Formula & Space group & Case & Method & Remark & Result & experiment \\
\hline
C15 PuPt$_2$ & - & - & HSE12 & - & net magnetic moment 1.73 μB per atom & - \\
intermetallic CuNbMo$_{14}$ & Cmmm, #65 & P = 6 GPa & r2SCAN & - & lattice constant a 6.262 Å; lattice constant b 8.848 Å; lattice constant c 8.826 Å; density 10.18 g/cm³; mean distance to the nearest neighbour 2.685 Å; shortest distance from Mo to its first shell of neighbours 2.674 Å & - \\
CdSnO2 & Pmm2 & at 16 GPa & r2SCAN+D3(BJ) & - & volume 13.0 Å³ per atom & - \\
intermetallic Zr$_5$Rh$_4$Co & P4/mmm, #123 & - & PET-OMat-S (machine-learned potential) & - & formation energy -0.67 eV per atom & - \\
intermetallic FeCu$_2$Ga & P4/mmm, #123 & in the FeNi$_2$Ga lattice & LDA & - & net magnetic moment 0.35 μB per atom & - \\
C3F6 & P-1 & at 4 GPa & HSE06+D3(BJ) & without LO-TO splitting & highest zone-center phonon frequency 1880 cm⁻¹ & - \\
NiZnC$_4$N$_4$ & P4$_2$/mcm, #132 & - & HSE06 & - & lattice constant a 5.322 Å; lattice constant c 12.94 Å; density 2.068 g/cm³; mean distance to the nearest neighbour 1.307 Å; shortest distance from Ni to its first shell of neighbours 1.846 Å; longest distance from Ni to its first shell of neighbours 1.846 Å & a = 5.263, c = 12.987 Å (single crystal, 300 K, single-crystal X-ray diffraction) \\
LiTaRhTl & F-43m & - & vdW-DF-C09 & - & elastic constant C44 77.39 GPa; Poisson's ratio (Hill average) 0.333; longitudinal speed of sound in a polycrystal 4.233 km/s; transverse speed of sound in a polycrystal 2.118 km/s; elastic Debye temperature 281.2 K & - \\
Ca$_4$PBiS & I4mm, #107 & P = 1 GPa & PBEsol & - & volume 28.1 Å³ per atom & - \\
C$_{20}$H$_{20}$AsF$_6$O$_4$S$_{12}$ & P-1, #2 & P = 4 GPa & rVV10 & without LO-TO splitting & highest zone-center phonon frequency 3127 cm⁻¹ & - \\
Ba2Zn2AsSbF2 & P4mm & - & CAM-B3LYP & - & calculated smallest direct gap 2.735 eV & - \\
C$_4$H$_{11}$NO$_2$S & Pmn2$_1$, #31 & +3.38% shear deformation between [100] and [001] & evGW0@r2SCAN & - & calculated smallest direct gap 9.834 eV & - \\
Tl3SbF6 & R3 & - & SevenNet-l3i5 (machine-learned potential) & - & elastic constant C11 27.96 GPa; elastic constant C12 28.43 GPa; elastic constant C13 9.27 GPa; elastic constant C33 10.25 GPa; elastic constant C44 4.34 GPa & - \\
cesium potassium sulfide (CsKS) & Pnma, #62 & in the RbKS lattice & DD-PBE0 & - & calculated smallest direct gap 4.456 eV & - \\
Ga2CrTeO8 & Cmmm & -1.2% biaxial strain in the (001) plane & TM & - & largest spin moment on one atom 1.964 μB; energy relative to the unstrained cell 3.774 meV/atom; mean in-plane stress, positive in tension -4.631 GPa & - \\
TaNbO5 & Pm & at 2.5 GPa & r2SCAN & - & lattice constant a 3.827 Å; lattice constant b 3.845 Å; lattice constant c 6.770 Å; density 6.134 g/cm³; mean distance to the nearest neighbour 1.917 Å; shortest distance from Nb to its first shell of neighbours 1.866 Å & - \\